As measured, BrRb (Fm-3m) has a highest zone-centre phonon of 88 cm⁻¹ (film, far-infrared transmission). According to PBEsol, rock-salt BrRb (remark: without LO-TO splitting) has a highest optical phonon frequency at Γ of 86 cm⁻¹.

According to MACE-MPA-0 (machine-learned potential), tetragonal CaO$_{6}$SnSrZr (space group P4/mmm) (remark: without LO-TO splitting) has a highest optical phonon frequency at Γ of 777 cm⁻¹.

As measured, unstrained Te (P3121) has a highest zone-centre phonon of 141.2 cm⁻¹ (powder, Raman). At the PBEsol level, trigonal Te (space group P3$_{1}$21) (biaxially strained by -1.5% in the (10-10) plane) (remark: without LO-TO splitting) shows a highest optical phonon frequency at Γ of 136 cm⁻¹.

At the SevenNet-0 (machine-learned potential) level, orthorhombic BaO$_{6}$SnSrZr (space group Pmmm) (remark: without LO-TO splitting) shows a highest optical phonon frequency at Γ of 742 cm⁻¹.